optB86b-vdW run on cadmium antimonide in #61 finished: G_iso = 17.9 GPa, polycrystalline Young's modulus E = 47.4 GPa, polycrystalline Poisson's ratio ν = 0.320, elastic tensor component C11 = 62.7 GPa, elastic tensor component C12 = 33.9 GPa, elastic tensor component C13 = 28.8 GPa
HSEsol run on monazite-type cerium(III) phosphate finished: G_iso = 58.6 GPa, polycrystalline Young's modulus E = 152 GPa, polycrystalline Poisson's ratio ν = 0.296, elastic tensor component C11 = 271 GPa, elastic tensor component C12 = 76.4 GPa, elastic tensor component C13 = 74.8 GPa [expt.: shear modulus = 58 GPa (polycrystal), Young's modulus = 150 GPa (polycrystal)]
r²SCAN run on europium difluoride in #225 finished: G_iso = 33.0 GPa, polycrystalline Young's modulus E = 86.7 GPa, polycrystalline Poisson's ratio ν = 0.312, elastic tensor component C12 = 53.5 GPa, elastic tensor component C13 = 53.5 GPa, elastic tensor component C44 = 31.7 GPa [expt.: shear modulus = 30.79 GPa (fluorite, single crystal, 300 K, Hill average of single-crystal constants, ultrasonic pulse), Poisson's ratio = 0.294 (fluorite, 300 K, Hill average, ultrasonic pulse), C12 = 50.1 GPa (fluorite, single crystal, 77 K, ultrasonic), C44 = 31.7 GPa (fluorite, single crystal, 77 K, ultrasonic)]
B3LYP run on NZP-type RbTi₂(PO₄)₃ finished: G_iso = 63.5 GPa, polycrystalline Young's modulus E = 163 GPa, polycrystalline Poisson's ratio ν = 0.288, elastic tensor component C11 = 184 GPa, elastic tensor component C12 = 75.1 GPa, elastic tensor component C13 = 105 GPa
optB86b-vdW run on LiN3 in C2/m finished: G_iso = 14.8 GPa, polycrystalline Young's modulus E = 39.3 GPa, polycrystalline Poisson's ratio ν = 0.329, elastic tensor component C11 = 70.9 GPa, elastic tensor component C12 = 19.8 GPa, elastic tensor component C13 = 14.9 GPa
revPBE+D3 run on rocksalt ytterbium monoselenide in #225 finished: G_iso = 45.1 GPa, polycrystalline Young's modulus E = 107 GPa, polycrystalline Poisson's ratio ν = 0.188, elastic tensor component C11 = 168 GPa, elastic tensor component C12 = 2.2 GPa, elastic tensor component C13 = 2.2 GPa
optB88-vdW run on GdAlO3 perovskite in Pnma finished: G_iso = 114 GPa, polycrystalline Young's modulus E = 285 GPa, polycrystalline Poisson's ratio ν = 0.253, elastic tensor component C11 = 286 GPa, elastic tensor component C12 = 121 GPa, elastic tensor component C13 = 116 GPa [expt.: shear modulus = 120 GPa (perovskite, isotropic aggregate)]
B3LYP run on dicalcium ferrite in #62 finished: G_iso = 58.9 GPa, polycrystalline Young's modulus E = 154 GPa, polycrystalline Poisson's ratio ν = 0.304, elastic tensor component C11 = 209 GPa, elastic tensor component C12 = 91.7 GPa, elastic tensor component C13 = 87.9 GPa
PBE run on inverse spinel cobalt ferrite in #74 finished: G_iso = 57.3 GPa, polycrystalline Young's modulus E = 155 GPa, polycrystalline Poisson's ratio ν = 0.349 [expt.: CoFe2O4 (Fd-3m): Poisson's ratio = 0.307 (polycrystal, 95% dense, ultrasonic longitudinal and transverse speeds)]
LAK run on AlB2-type magnesium diboride finished: G_iso = 132 GPa, polycrystalline Young's modulus E = 311 GPa, polycrystalline Poisson's ratio ν = 0.173, elastic tensor component C11 = 461 GPa, elastic tensor component C12 = 54.3 GPa, elastic tensor component C13 = 38.2 GPa [expt.: shear modulus = 115.3 GPa (ceramic, resonant ultrasound spectroscopy), Young's modulus = 272.5 GPa (ceramic, resonant ultrasound spectroscopy), Poisson's ratio = 0.183 (ceramic, resonant ultrasound spectroscopy)]
AM05 run on delta-molybdenum mononitride in #186 finished: G_iso = 236 GPa, polycrystalline Young's modulus E = 584 GPa, polycrystalline Poisson's ratio ν = 0.237, elastic tensor component C11 = 590 GPa, elastic tensor component C12 = 205 GPa, elastic tensor component C13 = 246 GPa [expt.: shear modulus = 190 GPa (ultrasonic sound velocities)]
vdW-DF2 run on Mn2Al3Si3O11(OH)3 in P21/m finished: G_iso = 69.6 GPa, polycrystalline Young's modulus E = 175 GPa, polycrystalline Poisson's ratio ν = 0.260, elastic tensor component C11 = 197 GPa, elastic tensor component C12 = 77.4 GPa, elastic tensor component C13 = 76.6 GPa
HSE06+D3 run on β-gallium(II) sulfide finished: G_iso = 25.4 GPa, polycrystalline Young's modulus E = 63.3 GPa, polycrystalline Poisson's ratio ν = 0.244, elastic tensor component C11 = 126 GPa, elastic tensor component C12 = 32.9 GPa, elastic tensor component C13 = 12.2 GPa [expt.: C11 = 155 GPa (β, neutron scattering), C12 = 33 GPa (295 K, ultrasound), C13 = 14.3 GPa (single crystal)]
PBE run on Bi₂Ga₄O₉ in #55 finished: G_iso = 49.1 GPa, polycrystalline Young's modulus E = 124 GPa, polycrystalline Poisson's ratio ν = 0.259, elastic tensor component C11 = 121 GPa, elastic tensor component C12 = 61.1 GPa, elastic tensor component C13 = 47.9 GPa
AM05 run on 211 MAX phase Ti₂AlC finished: G_iso = 121 GPa, polycrystalline Young's modulus E = 285 GPa, polycrystalline Poisson's ratio ν = 0.176, elastic tensor component C11 = 323 GPa, elastic tensor component C12 = 67.2 GPa, elastic tensor component C13 = 64.6 GPa [expt.: shear modulus = 119 GPa (MAX phase, hexagonal), Young's modulus = 277 GPa (MAX phase), Poisson's ratio = 0.169 (300 K, resonant ultrasound spectroscopy)]
optB88-vdW run on zincblende beryllium telluride finished: G_iso = 40.5 GPa, polycrystalline Young's modulus E = 98.3 GPa, polycrystalline Poisson's ratio ν = 0.214, elastic tensor component C11 = 96.9 GPa, elastic tensor component C12 = 37.6 GPa, elastic tensor component C13 = 37.6 GPa [expt.: BeTe (F-43m): C11 = 89 GPa (film, Raman frequencies of folded acoustic phonons)]